Simulation summary

| compound | space group | expt. | theory | result |
|---|---|---|---|---|
| YAg | Cmcm | YAg (Pm-3m): volume = 23.52 Å³/atom (diffraction) | r2SCAN | volume per atom 24.6 Å³ per atom |
| Y2MgAg3 | P-3m1 | - | r2SCAN | imaginary part of the dielectric constant due to interband transitions at 3 eV 7.6; imaginary part of the dielectric constant due to interband transitions at 5 eV 5.4 |